Q: What does r2SCAN give for Cs3MgGe2Br9 [R3m]?
A: The formation energy is -1.43 eV/atom.

Task: estimate the r²SCAN+rVV10 result for In2MgTe3I2 [P3m1, trigonal].
Answer: formation energy -0.69 eV/atom

Task: estimate the PBEsol result for Sc2AlO6B [P21/m, monoclinic].
Answer: formation energy -3.18 eV/atom

Q: What does r2SCAN give for Sr3O5 [Imm2, orthorhombic]?
A: The formation energy is -2.31 eV/atom.

Q: What does PBEsol give for Ba3Ir4Si4 [I-43m]?
A: The formation energy is -0.67 eV/atom.

Q: What does r2SCAN give for Ir4Mn2P [I4/mmm, tetragonal]?
A: The formation energy is -0.39 eV/atom.

Task: estimate the r2SCAN result for LiPdAlSi [F-43m].
Answer: formation energy -0.42 eV/atom

Q: What does HSE06 give for cubic sodium magnesium trifluoride?
A: The formation energy is -3.33 eV/atom.
As measured, NaMgF3 (Pnma) has a formation enthalpy of -1702 kJ/mol (powder, 298 K, precipitation calorimetry).

Task: estimate the r2SCAN result for Ti6Cd6TeO20 [P1, triclinic].
Answer: formation energy -2.36 eV/atom

Q: What does r2SCAN give for CuAg2BaTe3 [P4/nmm, tetragonal]?
A: The formation energy is -0.60 eV/atom.

Task: estimate the r2SCAN result for barium metaborate (BaB2O4) [P21/c, monoclinic].
Answer: formation energy -2.88 eV/atom

Task: estimate the r²SCAN+rVV10 result for sodium orthotantalate (Na3TaO4) [P2/c, monoclinic].
Answer: formation energy -2.55 eV/atom

Q: What does r²SCAN+rVV10 give for K2BrClF2 [C2/m, monoclinic]?
A: The formation energy is -1.99 eV/atom.

Task: estimate the r2SCAN result for BeIr3YSi [P-6m2, hexagonal].
Answer: formation energy -0.91 eV/atom

Q: What does r2SCAN give for SnAu2Li [Pmmn, orthorhombic]?
A: The formation energy is -0.37 eV/atom.

Task: estimate the r2SCAN result for SrYS2 [R-3m].
Answer: formation energy -2.35 eV/atom